First-principles data

Task: estimate the MACE-MPA-0 (machine-learned potential) result for the (010) surface of Y2ScGaN4 (space group Cm) (8.1 Å film).
Answer: surface energy γ 1.87 J m⁻²

Q: What does revPBE give for a neutral Al-on-In antisite in ScInAlN3 (space group P3m1) (24-atom cell, from the pure elements) (remark: doubtful: it includes the strain energy of another functional's geometry)?
A: The E_f is -2.52 eV.

Task: estimate the DFT (PBE) result for neutral interstitial B (B(i)) in BaRu2P2 (space group No. 139) (25-atom cell).
Answer: mean density of states in a window of roughly ±0.4 eV centred on EF 0.358 states/eV per atom

Q: What does MACE-MPA-0 (machine-learned potential) give for chromium niobate (CrNbO4) (space group No. 109)?
A: The average volume per atom is 11.4 Å³ per atom.

Q: What does PBE+D3(BJ) give for ScSbSTe2 (space group No. 160)?
A: The ΔHf is -0.83 eV/atom.

Q: What does DFT-LDA give for a neutral Sb interstitial in InGaAsSb (space group R3m) (52-atom cell)?
A: The mean density of states in a window of roughly ±0.4 eV centred on EF is 0.163 states/eV per atom.

Q: What does optB86b-vdW give for a (100) slab of ε-dititanium nitride (12.4 Å film)?
A: The mean density of states in a window of roughly ±0.2 eV centred on EF is 0.894 states/eV per atom.

Q: What does DFT (PBEsol) give for LiLaBi2 (space group P4/nmm)?
A: The lattice parameter a is 4.525 Å, the c-axis length is 10.62 Å, the density is 8.611 g/cm3, the average nearest-neighbour interatomic distance is 3.055 Å and the shortest interatomic distance is 2.836 Å.

Task: estimate the DFT (PBE) result for rock-salt TiC (space group Fm-3m).
Answer: mean density of states in a window of roughly ±0.2 eV centred on EF 0.151 states/eV per atom and mean carrier speed at the Fermi energy 5.675 10⁵ m/s

Q: What does r2SCAN meta-GGA give for HfZr5CN5 (space group Cm)?
A: The average volume per atom is 12.1 Å³ per atom.

Q: What does BLYP give for a (010) slab of Ga3As2Sb (space group No. 9) (7.1 Å film)?
A: The ionization potential (IP) is 4.39 eV.

Task: estimate the DFT (PBE) result for CoPt2Ni3 (space group No. 12).
Answer: average volume per atom 12.7 Å³ per atom

Q: What does DFT (PBE) give for the (11-20) surface of Al2AsP (space group P3m1) (11.9 Å film)?
A: The EA is 3.87 eV.

Task: estimate the DFT (PBE) result for Al2CS (space group No. 160).
Answer: lowest optical-branch frequency at the BZ center (negative for an imaginary mode) 146.9 1/cm and direction-averaged optical dielectric constant 7.042

Task: estimate the DFT (PBEsol) result for Sr2Pd2In (space group No. 15).
Answer: ΔHf -0.64 eV/atom

Q: What does DFT (PBEsol) give for a (0001) film of Ti3Pb (about 10 Å thick)?
A: The lattice parameter a is 5.903 Å, the average nearest-neighbour interatomic distance is 2.783 Å and the z_max − z_min of the atomic positions is 7.840 Å.

Q: What does PBE+D3(BJ) give for a 2D sheet of Sn3ZnO4 (space group No. 25) (1 layer)?
A: The average nearest-neighbour interatomic distance is 2.106 Å, the z_max − z_min of the atomic positions is 2.405 Å, the lattice parameter a is 4.057 Å and the lattice constant b is 7.330 Å.

Task: estimate the DFT (PBEsol) result for a (100) slab of RuNiSi2 (space group No. 31) (6.0 Å film).
Answer: WF 4.77 eV

Task: estimate the r2SCAN meta-GGA result for a (110) slab of niobium nitride (NbN) (space group No. 109) (9.3 Å film).
Answer: EA 2.50 eV

Task: estimate the DFT (PBEsol) result for a (110) slab of HfTiNbN3 (space group No. 107) (4.4 Å film).
Answer: mean density of states in a window of roughly ±0.2 eV centred on EF 0.501 states/eV per atom

Task: estimate the DFT (PBEsol) result for the (110) surface of NbAs (space group I41md) (6.1 Å film).
Answer: calculated band gap 0.00 eV
When bulk NbAs (I41md) is measured, the band gap is 0 eV (a metal, no gap).

Task: estimate the rev-vdW-DF2 result for a 2D sheet of ZnSnS2 (space group No. 160) (1 layer).
Answer: average nearest-neighbour interatomic distance 2.439 Å, z_max − z_min of the atomic positions 4.789 Å and lattice parameter a 3.841 Å

Task: estimate the DFT (PBEsol) result for a (100) slab of α-tungsten diphosphide (14.8 Å film).
Answer: surface energy γ 1.79 J m⁻²

Q: What does PBE+D3(BJ) give for P substituting for S (site 3 of 5) in Hf3ZrS5Se3 (space group Pm) (1 in 10)?
A: The substitution energy is 2.47 eV.